DFT results

alpha-rubidium azide
functional: DFT (r2SCAN)
rigidity modulus: 10.4 GPa
Young's modulus E: 27 GPa

Zn2PBr (I-42d, No. 122)
functional: DFT (r2SCAN)
rigidity modulus: 19 GPa
Young's modulus E: 50 GPa

Rb2KMg3H9 (P63/mmc, No. 194)
functional: DFT (r2SCAN)
rigidity modulus: 28 GPa
Young's modulus E: 65 GPa

Ag2HgSnTe3S (Cm, No. 8)
functional: r2SCAN+rVV10
rigidity modulus: 13 GPa
Young's modulus E: 34 GPa

Hf6NiBi2 (P-62m, No. 189)
functional: DFT (r2SCAN)
rigidity modulus: 66 GPa
Young's modulus E: 167 GPa

Mn3Pt (P63/mmc)
functional: DFT (r2SCAN)
rigidity modulus: 66 GPa
Young's modulus E: 167 GPa

NiOsO4 (Cmmm)
functional: DFT (r2SCAN)
rigidity modulus: 98 GPa
Young's modulus E: 252 GPa

ilmenite-type calcium stannate
functional: DFT (r2SCAN)
rigidity modulus: 61 GPa
Young's modulus E: 160 GPa
expt.: CaSnO3 (Pnma): shear modulus 89.3 GPa (powder, ultrasonic interferometry)

Pd8PbH4 (I4/mmm, No. 139)
functional: DFT (r2SCAN)
rigidity modulus: 38 GPa
Young's modulus E: 105 GPa

NdCo2Ga5 (Immm, No. 71)
functional: DFT (r2SCAN)
rigidity modulus: 48 GPa
Young's modulus E: 125 GPa

KGeON (Pca21, No. 29)
functional: DFT (r2SCAN)
rigidity modulus: 38.3 GPa
Young's modulus E: 100 GPa

Th3GeSi (Cmmm)
functional: DFT (r2SCAN)
rigidity modulus: 50 GPa
Young's modulus E: 126 GPa

NaHoCl4 (P-1, No. 2)
functional: r2SCAN+rVV10
rigidity modulus: 15 GPa
Young's modulus E: 37 GPa

NaCa2Cl5 (Cmcm, No. 63)
functional: DFT (r2SCAN)
rigidity modulus: 7 GPa
Young's modulus E: 20 GPa

CdAl4As4S (Cm, No. 8)
functional: r2SCAN+rVV10
rigidity modulus: 38 GPa
Young's modulus E: 97 GPa

CuFeO3 (R-3, No. 148)
functional: r2SCAN+U
rigidity modulus: 91 GPa
Young's modulus E: 239 GPa

Au2SnSeS2 (Cmc21, No. 36)
functional: r2SCAN+rVV10
rigidity modulus: 10 GPa
Young's modulus E: 25 GPa

Ga2SnTe (I-42d)
functional: r2SCAN+rVV10
rigidity modulus: 27 GPa
Young's modulus E: 67 GPa

Zn4MnS5 (P3m1, No. 156)
functional: DFT (r2SCAN)
rigidity modulus: 31 GPa
Young's modulus E: 81 GPa

SrZn2O3 (Immm, No. 71)
functional: DFT (r2SCAN)
rigidity modulus: 61 GPa
Young's modulus E: 158 GPa

Sc4IrAl3 (Pmmm, No. 47)
functional: DFT (r2SCAN)
rigidity modulus: 51 GPa
Young's modulus E: 131 GPa

NbRhSb (F-43m, No. 216)
functional: DFT (r2SCAN)
rigidity modulus: 46 GPa
Young's modulus E: 127 GPa

MoNi4As2 (P42/mnm)
functional: DFT (r2SCAN)
rigidity modulus: 61 GPa
Young's modulus E: 168 GPa

VSn2 (Fddd, No. 70)
functional: DFT (r2SCAN)
rigidity modulus: 51 GPa
Young's modulus E: 123 GPa